When tetragonal Rb2HfIBr5 (No. 107) (shear strain of +2.25% between the [110] and [001] directions) is calculated with hybrid DFT (HSE06), the theoretical smallest valence-to-conduction band gap at the same k-point is 3.783 eV.
When rhombohedral Ga2Al3P3As2 (No. 160) (+1% equibiaxial strain in (0001), other strain components zero) is calculated with hybrid DFT (HSE06), the theoretical smallest valence-to-conduction band gap at the same k-point is 2.120 eV.
When In3AlAs3Sb (Pmm2) (at 2 GPa) is calculated with DFT (r2SCAN), the theoretical smallest valence-to-conduction band gap at the same k-point is 0.410 eV.
When orthorhombic Y2SSe2 (No. 71) (+3% equibiaxial strain in (100), other strain components zero) is calculated with hybrid DFT (HSE06), the theoretical smallest valence-to-conduction band gap at the same k-point is 2.489 eV.
We ran r2SCAN+D3(BJ) on Ca4AsSe2Cl (I4/mmm) (on the lattice of Ca4AsS2Cl) and found that its theoretical smallest valence-to-conduction band gap at the same k-point is 1.543 eV.
We ran r2SCAN+rVV10 on rhombohedral Ti2Ni2GeSi (No. 160) and found that its theoretical smallest valence-to-conduction band gap at the same k-point is 1.197 eV.
When H2HgNCl (Pmma) (+1% uniaxial strain along [010], other dimensions held) is calculated with DD-r2SCANH, the theoretical smallest valence-to-conduction band gap at the same k-point is 5.100 eV.
We ran DD-r2SCANH on tetragonal KMgSb (No. 129) and found that its theoretical smallest valence-to-conduction band gap at the same k-point is 2.298 eV.
We ran hybrid DFT (HSE06) on trigonal ordered In0.5Al0.5N (No. 156) (at 7.5 GPa) and found that its theoretical smallest valence-to-conduction band gap at the same k-point is 2.309 eV. Experimentally, In0.5Al0.5N (alloy, wurtzite, P63mc) has an optical gap of 2.56 eV (film, sputtered on sapphire, degenerate n-type 10^20-10^21 cm-3, Burstein-Moss shifted).
When tetragonal Sr2AlTaO6 (No. 123) is calculated with HISS, the theoretical smallest valence-to-conduction band gap at the same k-point is 3.935 eV.
We ran hybrid DFT (HSE06) on ilmenite-type NaNbO3 (R-3) and found that its theoretical smallest valence-to-conduction band gap at the same k-point is 5.669 eV. As measured, NaNbO3 (Pbcm) has a smallest direct gap of 4.45 eV (295 K, spectroscopic ellipsometry).
We ran B3LYP on monoclinic GaAl2B2N5 (No. 8) (shear strain of +1.8% between the [001] and [010] directions) and found that its theoretical smallest valence-to-conduction band gap at the same k-point is 4.973 eV.
When tetragonal HfO2 (No. 137) (+4.5% uniaxial deformation along [001]) is calculated with DFT (r2SCAN), the theoretical smallest valence-to-conduction band gap at the same k-point is 5.404 eV. When unstrained HfO2 (monoclinic, P21/c) is measured, the smallest direct gap is 5.61 eV (powder, 300 K, diffuse reflectance).
When rhombohedral BaPbSSe (No. 160) is calculated with MN12-SX, the theoretical smallest valence-to-conduction band gap at the same k-point is 2.517 eV.
We ran revTPSS on trigonal Zn4SSeTe2 (No. 156) and found that its theoretical smallest valence-to-conduction band gap at the same k-point is 0.662 eV.
We ran DD-RSH-CAM on InGa2N3 (I-4m2) (+3% uniaxial strain along [001], other dimensions held) (remark: doubtful: the k-mesh, or the interpolation on it, may be too coarse) and found that its theoretical smallest valence-to-conduction band gap at the same k-point is 1.392 eV.